Q: What does WC give for B2 RhGa [#221] (remark: doubtful: it includes the strain energy of another functional's geometry)?
A: The formation energy from the elements is -0.71 eV atom⁻¹.
In the lab, it shows a formation enthalpy of -146.4 kJ/mol (powder, high-temperature direct synthesis calorimetry).

Task: estimate the GGA-PBEsol result for intermetallic Y₂RhAl₈ [#123].
Answer: formation energy from the elements -0.56 eV atom⁻¹

Task: estimate the PET-OMat-S (machine-learned potential) result for Hf3ZrNi4Ge4 [Pm].
Answer: formation energy from the elements -0.74 eV atom⁻¹

Q: What does TM give for Cu3NiTe4 [P-43m]?
A: The formation energy from the elements is 0.01 eV atom⁻¹.

Q: What does r²SCAN give for SrAl2Te4 [I422]?
A: The formation energy from the elements is -1.00 eV atom⁻¹.

Q: What does MS-PBEl give for ordered Ta₀.₂₅Nb₀.₇₅B [#221]?
A: The formation energy from the elements is -0.60 eV atom⁻¹.

Task: estimate the WC result for HgMg2ZnTe4 [Pmm2].
Answer: formation energy from the elements -0.50 eV atom⁻¹

Task: estimate the HSE result for the strontium indium aluminum telluride SrInAlTe₄ [#125].
Answer: formation energy from the elements -0.96 eV atom⁻¹